Simulation summary

HSEsol predicts that ZnIn2SnP4 [I-42m] has a net spin moment of 0.00 μB per atom.
r²SCAN gives KRhSn [No. 129] a V/N of 27.7 Å^3/atom.
r²SCAN gives Sr₁₂Si₁₂CO₃₆ [No. 1] (NSP calculation) a formation enthalpy of -3.12 eV per atom.
HSE06+D3 gives HgAu₂GeSe₃S [No. 8] a net spin moment of 0.00 μB per atom.
r2SCAN+U predicts that a (110) slab of LiCrSi₂O₆ [No. 15] has a surface formation energy of 1.15 J/m².
In the lab, Pt3Bi2S2 (I213) shows a volume of 21.25 Å³/atom (diffraction). r²SCAN gives Pt₃Bi₂S₂ [No. 199] a V/N of 21.9 Å^3/atom.
an estimate of Ce³⁺'s light (r2SCAN+U ΔSCF and a learned potential's force constants, scaled to measurement) gives BaBeSiO₄ [No. 8] an estimated Ce³⁺ 5d→4f emission energy of 3.71 eV.
r2SCAN+rVV10 gives Bi₃InSe₆ [No. 160] a bulk modulus K of 34 GPa.